Q: What does DFT-r2SCAN give for inverse Heusler Mn2NiSi (remark: not the ground state)?
A: The net magnetization is 1.73 μB per atom.

Q: What does DFT (LDA) give for Ti3VO6 (R3)?
A: The net magnetization is 0.11 μB per atom.

Task: estimate the DFT-PBEsol result for Heusler Co2MnSb.
Answer: net magnetization 1.48 μB per atom

Q: What does revPBE give for a free-standing 2D crystal of Te2V?
A: The net magnetization is 0.33 μB per atom.

Task: estimate the DFT-HSE06 result for BiCr2InO6 (R3, no. 146).
Answer: net magnetization 0.60 μB per atom

Task: estimate the LAK result for Gd2O2S (P-3m1) (on the lattice of Lu2O2S).
Answer: net magnetization 2.80 μB per atom

In the lab, unstrained Co2MnSi (Fm-3m) shows a saturation moment per atom of 1.195 μB (single crystal, 5 K, SQUID magnetometry).
Task: estimate the WC result for Heusler Co2MnSi (Fm-3m) (+6.75% shear strain between [110] and [001]).
Answer: net magnetization 1.25 μB per atom

Q: What does DFT-r2SCAN give for Ca3O7RuV (I4mm, no. 107)?
A: The net magnetization is 0.00 μB per atom.

In the lab, unstrained LiCuVO4 (Imma) shows a saturation moment per atom of 0.1643 μB (single crystal, in a saturating field, along c, 1.3 K, pulsed-field magnetisation).
Q: What does DFT-PBEsol give for LiCuVO4 (Imma) (-1.5% biaxial strain in the (010) plane)?
A: The net magnetization is 0.14 μB per atom.

Q: What does optB88-vdW give for PtS2Se2V (C2/m, no. 12) (ε_[001] = +3%, uniaxial)?
A: The net magnetization is 0.21 μB per atom.

Q: What does PW91 give for La2NiMnS6 (Fm-3m)?
A: The net magnetization is 0.34 μB per atom.

When unstrained LaCrGe3 (hexagonal, P63/mmc) is measured, the saturation moment per atom is 0.25 μB.
Task: estimate the DFT-PBEsol result for LaCrGe3 (P63/mmc) (-1.5% biaxial strain in the (10-10) plane).
Answer: net magnetization 0.23 μB per atom

Task: estimate the SCAN result for CuF4Na2 (P21/c, no. 14) (ε_[010] = +1%, uniaxial).
Answer: net magnetization 0.14 μB per atom

Q: What does SCAN give for MoS8VW2 (P3m1, no. 156) (at 1 gigapascals)?
A: The net magnetization is 0.08 μB per atom.

Q: What does revPBE give for Bi2FeMnO6 (R3, no. 146)?
A: The net magnetization is 0.73 μB per atom.

Task: estimate the DFT-PBE result for As7Co12Li2 (P-6, no. 174).
Answer: net magnetization 0.08 μB per atom

Task: estimate the DFT-PBE result for Gd2SeTe (R-3m, no. 166).
Answer: net magnetization 0.00 μB per atom

Task: estimate the WC result for VSe (Fm-3m) (remark: not the ground state).
Answer: net magnetization 1.38 μB per atom

Q: What does DFT-r2SCAN give for BiCoF2O2 (C2/c, no. 15)?
A: The net magnetization is 0.00 μB per atom.

Task: estimate the DFT-PBEsol result for Sr2NbRuO6 (I4/m).
Answer: net magnetization 0.10 μB per atom

Task: estimate the DFT-PBEsol result for MgO4V2 (I41/amd, no. 141) ((001) plane strained biaxially by +1%, remaining dimensions unchanged).
Answer: net magnetization 0.00 μB per atom

Task: estimate the DFT-r2SCAN result for F5MnPb (C2/c, no. 15).
Answer: net magnetization 0.00 μB per atom

Experiment gives MnRuAs (Fe2P type, P-62m) at ambient pressure a saturation moment per atom of 1.3 μB.
Q: What does DFT-r2SCAN give for MnRuAs (P-62m) (at 6 GPa)?
A: The net magnetization is 1.35 μB per atom.

Q: What does DFT (LDA) give for MnCoNi (P3m1) (remark: doubtful)?
A: The net magnetization is 0.00 μB per atom.

Task: estimate the DFT-PBEsol result for InNi2O6Sb (R3, no. 146) ((0001) plane strained biaxially by +2%, remaining dimensions unchanged).
Answer: net magnetization 0.00 μB per atom

Q: What does DFT-PBEsol give for CoAg2Al (P3m1) (+0.75% uniaxial strain along [11-20]) (remark: doubtful)?
A: The net magnetization is 0.27 μB per atom.

When FeRh (Pm-3m) is measured, the saturation moment per atom is 1.85 μB (CsCl-type, polycrystal, 52.0 at.% Rh; high-temperature ferromagnetic phase, extrapolated to 0 K, magnetization).
Task: estimate the AM05 result for B2 FeRh.
Answer: net magnetization 2.11 μB per atom

Q: What does DFT-PBE give for CoFe2Pt (P-6m2, no. 187)?
A: The net magnetization is 1.78 μB per atom.

Q: What does DFT-PBE give for MnSe2Te4Zn5 (Cm, no. 8)?
A: The net magnetization is 0.42 μB per atom.

As measured, MnO3Y (hexagonal, P63cm) has a saturation moment per atom of 0.04 μB (in a saturating field, average per Mn over oxygen-deficient strained film on Al2O3 with coexisting ferromagnetic and antiferromagnetic regions, SQUID magnetometry).
Task: estimate the DFT (LDA) result for paraelectric hexagonal MnO3Y (ferromagnetic order).
Answer: net magnetization 0.80 μB per atom

Task: estimate the DFT-PBE result for Ag2AuNi3 (P-3m1, no. 164) (using the Ni3AuIn2 cell parameters).
Answer: net magnetization 0.11 μB per atom

Task: estimate the PW91 result for a free-standing 2D crystal of NbS4V.
Answer: net magnetization 0.27 μB per atom